Compound; Space group; Case; Method; Remark; V/N [A^3/atom]; observed
Pb2TiReO6; Fm-3m; -; PET-OMat-S (machine-learned potential); -; 12.8; -
orthorhombic Pb2ZrTiO6; No. 25; under an applied pressure of 15 GPa; DFT-PBEsol; -; 12.3; -
tetragonal NaCa2Nb3O10; No. 123; -; DFT-PBE; -; 14.4; -
orthorhombic GeSiCSn; No. 25; under an applied pressure of 5 GPa; DFT-PBEsol; -; 17.0; -
hexagonal InS; No. 194; -; SevenNet-0+D3(BJ) (machine-learned potential); -; 26.3; InS (Pnnm): volume = 23.29 Å³/atom (diffraction)
hexagonal V2TaMoP4; No. 187; (0001) plane strained biaxially by -3%; PET-MAD-S 1.6 (machine-learned potential); -; 13.5; -
KMgYH6; P3m1; -; MACE-MPA-0 (machine-learned potential); -; 10.9; -
CoNi5Al6; P2/m; -0.8% biaxial strain in the (001) plane; DFT-PBE; -; 12.0; -
rhombohedral Y2Sc2GaN5; No. 160; (0001) plane strained biaxially by -1%; SevenNet-l3i5 (machine-learned potential); -; 12.3; -
rhombohedral NbGe2Sb; No. 160; -; DFT-PBEsol; -; 20.1; -
monoclinic SiO2; No. 15; uniaxially strained by -1.5% along [100]; DFT-PBEsol; -; 15.4; unstrained SiO2 (P3121): volume = 12.58 Å³/atom (diffraction)
monoclinic Ag4PdCoSn2; No. 6; -; DFT-PBE; doubtful: it relaxed to a cell whose proportions differ from the given one's by over 8%; 18.0; -
tetragonal K2CaNI; No. 123; -; LAK; -; 30.7; -
orthorhombic TiVGe2; No. 47; under an applied pressure of 4.5 GPa; PET-OMat-S (machine-learned potential); -; 14.8; -
InSbSe3; R3m; +0.75% biaxial strain in the (0001) plane; MACE-MPA-0+D3(BJ) (machine-learned potential); -; 25.8; -
tetragonal ordered In0.5Ga0.5Se; No. 123; (001) plane strained biaxially by +3%; PET-OMAD-S (machine-learned potential); -; 23.3; -